DFT results

With PET-OMat-S (machine-learned potential), we obtain for intermetallic Mo₂RuNi (I4/mmm, #139) (remark: without LO-TO splitting) an ω_max(Γ) of 238 1/cm.
With SevenNet-0 (machine-learned potential), we obtain for Pb₂TaCGe₂ (I4̄m2, #119) (remark: without LO-TO splitting) an ω_max(Γ) of 454 1/cm.
With PBEsol, we obtain for Hg₂Mg₂S₃Te (Cmmm, #65) (remark: without LO-TO splitting) an ω_max(Γ) of 232 1/cm.
Calculations on niobium gold zinc carbide (Nb₄AuZnC₂) (P6̄m2, #187) with PET-MAD-S 1.6 (machine-learned potential) (remark: without LO-TO splitting) yield an ω_max(Γ) of 629 1/cm.
With r²SCAN, we obtain for Ge3Sn2C3 (Fmm2) (remark: without LO-TO splitting) an ω_max(Γ) of 617 1/cm.
Calculations on LuNaAs₂O₆ (R3, #146) with r²SCAN (remark: without LO-TO splitting) yield an ω_max(Γ) of 793 1/cm.
Calculations on intermetallic Zr₂Co (I4/mcm, #140) with PET-OMat-S (machine-learned potential) (remark: without LO-TO splitting) yield an ω_max(Γ) of 197 1/cm.
Calculations on GaAlB2N4 (Pm) with PBEsol (remark: without LO-TO splitting) yield an ω_max(Γ) of 1011 1/cm.
With PBEsol, we obtain for intermetallic TaMo₅Ir₂ (P4̄m2, #115) (remark: without LO-TO splitting) an ω_max(Γ) of 302 1/cm.
Calculations on Y₂H₂SeS₃ (Pm, #6) (-1.5% strain applied along the [010] axis) with rVV10 (remark: without LO-TO splitting) yield an ω_max(Γ) of 2531 1/cm.
With HSE06, we obtain for YSrB₂O₆ (R3̄, #148) (remark: without LO-TO splitting) an ω_max(Γ) of 1261 1/cm.
Calculations on rubidium indium molybdenum oxide (RbInMo₂O₈) (P3̄m1, #164) with HSE06 (remark: without LO-TO splitting) yield an ω_max(Γ) of 1011 1/cm.
With r²SCAN, we obtain for ordered In₀.₂Ga₀.₈As (I4̄m2, #119) (in the InGa₄P₅ lattice) (remark: without LO-TO splitting) an ω_max(Γ) of 308 1/cm.
With PBEsol, we obtain for Ga₄In₂PAs₅ (Pmm2, #25) (-3.6% strain applied along the [001] axis) (remark: without LO-TO splitting) an ω_max(Γ) of 359 1/cm.
With PET-OMat-S (machine-learned potential), we obtain for intermetallic HfTaNb (P3m1, #156) (remark: without LO-TO splitting) an ω_max(Γ) of 148 1/cm.
Calculations on PtHf₂Se₄Te₂ (P3m1, #156) with rVV10 (remark: without LO-TO splitting) yield an ω_max(Γ) of 203 1/cm.
With PBEsol, we obtain for barium arsenide (Ba₃As₂) (P3̄m1, #164) (remark: without LO-TO splitting) an ω_max(Γ) of 134 1/cm.
With WC, we obtain for Sc₂CuAsS₂ (I4̄m2, #119) (remark: without LO-TO splitting) an ω_max(Γ) of 355 1/cm.
With PBEsol, we obtain for intermetallic Cu₃Sn₄ (C2/m, #12) (in the Au₃Sn₄ lattice) (remark: without LO-TO splitting) an ω_max(Γ) of 133 1/cm.
With r²SCAN, we obtain for GaInCuNaTe₄ (I4̄, #82) (remark: without LO-TO splitting) an ω_max(Γ) of 200 1/cm.
When unstrained TaS2 (2H, P63/mmc) is measured, the highest zone-centre phonon is 404 cm⁻¹ (single crystal, 300 K, Raman spectroscopy). With rev-vdW-DF2, we obtain for 2H-TaS2 (P63/mmc) (+3% biaxial strain in the (0001) plane, other dimensions held) (remark: without LO-TO splitting) an ω_max(Γ) of 390 1/cm.
With r²SCAN, we obtain for Rb3SO4F (P-43m) (remark: without LO-TO splitting) an ω_max(Γ) of 1066 1/cm.
Experiment gives ZnO (P63mc) a highest zone-centre phonon of 552 cm⁻¹ (the silent B1 mode, at 10 K, by inelastic neutron scattering, on a single crystal). With CHGNet 0.3.0 (machine-learned potential), we obtain for zinc-blende ZnO (-0.8% strain applied along the [110] axis) (remark: without LO-TO splitting) an ω_max(Γ) of 348 1/cm.
With PET-OMat-S (machine-learned potential), we obtain for lanthanum gallium selenide (LaGaSe₂) (Pmn2₁, #31) (remark: without LO-TO splitting) an ω_max(Γ) of 214 1/cm.